First-principles data

CaPdSi (space group P4/nmm, #129) by DFT (PBEsol) → E_f -0.73 eV/atom
La4Se3O4 (space group Amm2, #38), -0.8% isotropic strain within the (010) plane by HSE06 hybrid DFT → calculated minimum direct energy gap 2.019 eV [measured: unstrained La4Se3O4 (Amm2): band gap 1.89 eV (diffuse reflectance)]
Ba2MgCdZn2Se6 (space group C2/m), +1.6% biaxial strain in the (010) plane by DD-RSH-CAM → calculated minimum direct energy gap 3.307 eV
CdHg2ZnTe4 (space group P-4m2, #115), +1% isotropic strain within the (110) plane by HSE06 hybrid DFT → (110) out-of-plane strain -1.250 %
Zr3AuAl3Si2 (space group P-62m, #189) by HSE06 hybrid DFT → lowest optical phonon frequency at Γ (imaginary shown as negative) 62.54 1/cm
PbCdZn6Se8 (space group P-42m) by HSE06 hybrid DFT → calculated minimum direct energy gap 2.042 eV
TaCu3 (space group P-6m2, #187) by MACE-MPA-0 (machine-learned potential) (remark: without LO-TO splitting) → ω_max(Γ) 202 1/cm
BaCaAs2 (space group P-6m2, #187), -2% [1-100] uniaxial strain by HSEsol+SOC → calculated band gap E_g 0.34 eV
KO2Cl (space group Cmcm, #63) by r²SCANh → calculated band gap E_g 3.62 eV
BeGaAlSe4 (space group I-4), +1.6% biaxial strain in the (001) plane, other dimensions held by B3LYP+SOC → lowest optical phonon frequency at Γ (imaginary shown as negative) 97.51 1/cm
Sc2AsTe (space group R3m, #160) by SCAN+rVV10 → V/N 22.8 A^3/atom
Sc2Zr2SiGe3As4 (space group Fmm2, #42) by r2SCAN meta-GGA → V/N 18.9 A^3/atom